## Ti2Fe4SnC (P4/mmm), -1.2% biaxial strain in the (100) plane
PBE results
calculated energy band gap: 0.00 eV

## double perovskite Cs₂AgInBr₆, P = 4.5 GPa
PBE0 results
calculated energy band gap: 1.81 eV
experiment: Cs2AgInBr6 (Fm-3m) at ambient pressure: optical gap 2.36 eV (powder, diffuse reflectance)

## violarite (FeNi2S4) (Fd-3m), -1.5% biaxial strain in the (111) plane
LDA results
calculated energy band gap: 0.00 eV

## hedenbergite (CaFeSi₂O₆), magnetic moments reversed on every other (001) plane
r2SCAN results
calculated energy band gap: 1.16 eV

## BaAu₂ (P6/mmm, hexagonal)
PBE results
calculated energy band gap: 0.00 eV

## Sn2Ge2S4TeSe3, sheet
HSE03 results
remark: doubtful: the step to a band edge, which was taken from another method's bands, may not hold here
calculated energy band gap: 0.00 eV

## Mg₂GeSiN₄ (Pc, monoclinic), P = 5 GPa
PBE results
calculated energy band gap: 3.71 eV

## SnTaSeTe₃ (P3m1, trigonal)
PBEsol results
calculated energy band gap: 0.00 eV

## Li₃VO₄ (Pnma, orthorhombic), uniaxial strain ∥ [001]: +3%, transverse dimensions constant
B3LYP results
calculated energy band gap: 5.73 eV
experiment: unstrained Li3VO4 (Pmn21): optical gap 3.87 eV (single crystal, UV-visible transmission edge)

## Al₂SeS (P6̄m2, hexagonal), +0.8% (0001) biaxial strain
PBE+D3(BJ) results
calculated energy band gap: 1.16 eV

## PbSrZr₂O₆ (Amm2, orthorhombic), constrained to the BaSrZr₂O₆ lattice
PBE results
calculated energy band gap: 3.45 eV

## Ge₄SSeTe₂ (Pm, monoclinic), -1.5% (010) biaxial strain
AM05 results
remark: doubtful: the gap is so narrow that the bands may be crossed or inverted
calculated energy band gap: 0.13 eV